DFT-r2SCAN predicts that the (001) surface of MnP-type NiSi [Pnma, orthorhombic] (film 14.0 angstroms in thickness) has an electronic DOS in a window of about ±0.2 eV centered on the Fermi energy of 0.413 states/eV per atom.
RPBE gives C3 Ti2 Zr1 [P-3m1, trigonal] an electronic DOS in a window of about ±0.2 eV centered on the Fermi energy of 0.151 states/eV per atom.
HSE06@PBE gives the (001) surface of CsGaS2-mC16 [C2/c] (8.3 Å film) an ionisation energy of 6.06 eV.
LDA+SOC predicts that a two-dimensional crystal of Mo1 Se1 Te1 [P6₃mc, hexagonal] (1-layer slab) has a calculated bandgap of 1.22 eV.
DFT-PBEsol predicts that the (010) surface of N4 Si2 Sn1 [P2₁/m, monoclinic] (film 6.1 angstroms in thickness) has a conduction band minimum below the vacuum level of 5.19 eV.
DFT-HSE06 gives the (11-20) surface of Ge1 S1 Sn2 Te2 [P3m1, trigonal] (film 6.3 angstroms in thickness) an ionisation energy of 4.69 eV.
HSE06@PBE gives the (11-20) surface of ordered Cd₀.₅Zn₀.₅Se [P3m1, trigonal] (film 4.1 angstroms in thickness) a conduction band minimum below the vacuum level of 3.32 eV.
DFT-HSE06 predicts that ordered Sn₀.₅Si₀.₅O₂ [Cmmm, orthorhombic] has a calculated largest E_g near the Fermi energy of 3.639 eV and a calculated electronic gap between occupied and empty levels of 3.639 eV.
DFT (LDA) predicts that the (010) surface of CsI3 [Pnma] (6.8 Å film) has a calculated bandgap of 1.84 eV. When bulk CsI3 (Pnma) is measured, the band gap is 1.79 eV (single crystal).
DFT-PBEsol predicts that rhombohedral Ni₃S₂ has an electronic DOS in a window of about ±0.2 eV centered on the Fermi energy of 0.386 states/eV per atom.
DFT-PBE predicts that Ru2 Si2 Y1 [I4/mmm, tetragonal] has an electronic DOS in a window of about ±0.4 eV centered on the Fermi energy of 0.477 states/eV per atom.
PET-OMAD-S (machine-learned potential) predicts that the (110) surface of PbGe [F-43m] (11.4 Å film) has a surface energy γ of 0.58 J/m2.
DFT-PBE gives a neutral S interstitial in Cd4Hg2SSe5 [Cm] (36-atom cell, from the pure elements) a defect formation energy of 1.26 eV.
DFT-PBEsol gives C1 Hf1 N2 Nb2 [P-3m1, trigonal] an electronic DOS in a window of about ±0.4 eV centered on the Fermi energy of 0.365 states/eV per atom.
SevenNet-l3i5 (machine-learned potential) predicts that Zn substituting for Cu in Au2Cu [P-3m1] (1 in 9) has an energy of substitution of -0.59 eV.
DFT-PBEsol predicts that the (010) surface of C4 Hf2 Nb1 Ti1 [C2/m, monoclinic] (film 6.4 angstroms in thickness) has a nearest-neighbor distance averaged over all atoms of 2.077 angstrom, a distance between the top and bottom atomic planes of the slab of 4.653 angstrom and a shortest interatomic distance of 2.022 angstrom.
DFT-PBEsol gives Hf substituting for Zr in As1 Cu1 Si1 Zr1 [P4/nmm, tetragonal] (substitution level 1/8) a lattice constant a of 3.638 angstrom, a unit cell dimension c of 9.497 angstrom, a mean distance between the dopant and its 8 nearest neighbours of 2.756 angstrom and a lattice volume change on a per-atom basis of -0.199 %.
DFT-PBE predicts that Ge4 Pb1 Si3 [P-43m, cubic] has a bulk modulus B of 60 GPa.
PBE+D3(BJ) gives the (110) surface of zincblende InN (film 14.3 angstroms in thickness) (remark: doubtful: it includes the strain energy of another functional's geometry) a surface energy γ of 1.62 J/m2.
DFT-PBEsol predicts that Bi substituting for Ti in a sheet of Se2 Ti1 (25% Bi substitution) has a work function φ of 5.65 eV.
r2SCAN+D3(BJ)-ATM predicts that Ge1 La1 O8 Si1 Ta1 [I-4m2, tetragonal] has a formation energy of -2.82 eV/atom.
SCAN gives a neutral In-on-Al antisite in Al1 In1 Lu1 O6 Sc1 [R3, rhombohedral] (40-atom supercell, referenced to the pure elements) (remark: doubtful: it includes the strain energy of another functional's geometry) a defect formation energy of 4.05 eV.
DFT-PBEsol predicts that the (10-10) surface of wurtzite MgTe [P6₃mc, hexagonal] (film 15.8 angstroms in thickness) has a surface energy γ of 0.33 J/m2.
DFT-PBEsol predicts that a two-dimensional crystal of ordered Ge₀.₅Si₀.₅P has a conduction band minimum below the vacuum level of 4.08 eV.
LDA (VWN) predicts that a two-dimensional crystal of Hf1 Te2 [P-3m1, trigonal] (1-layer slab) has a calculated bandgap of 0.00 eV.
PW91 predicts that the (10-10) surface of N1 Ta1 [P-62m, hexagonal] (film 10.6 angstroms in thickness) has an electronic DOS in a window of about ±0.2 eV centered on the Fermi energy of 0.428 states/eV per atom.
AM05 predicts that a (010) surface slab of Mo1 Ta1 W1 (approximately 14 Å thick, indexed in the ordered unit cell, with Re on the outermost Mo sites) has an electronic DOS in a window of about ±0.2 eV centered on the Fermi energy of 0.570 states/eV per atom.
DFT (LDA) predicts that In4Sb3P [P-43m] has a formation energy of -0.09 eV/atom.
BLYP predicts that Li3VS4 [P-43m] has a volume per atom of 28.0 Å^3/atom.
DFT-r2SCAN gives Au substituting for Cu in Al3 Cu2 [P-3m1, trigonal] (substitution level 1/12) an energy of substitution of -0.26 eV.
DFT-PBEsol gives the (010) surface of Ga4AlAs4Sb [Cm] (8.1 Å film) an ionisation energy of 4.94 eV.
SevenNet-l3i5 (machine-learned potential) predicts that FeIrCo12 [R-3] has a c44 of 68.43 GPa, a highest phonon frequency at q = 0 for the cell used in the calculation of 282.8 cm-1, an excess enthalpy over a mechanical mixture of R-3 IrCo₆ and R-3 FeCo₆ of 28.71 meV atom⁻¹, a VRH Poisson's ratio of 0.259, a polycrystalline longitudinal sound velocity of 4.938 km/s and a transverse sound velocity v_t of the polycrystalline aggregate of 2.817 km/s.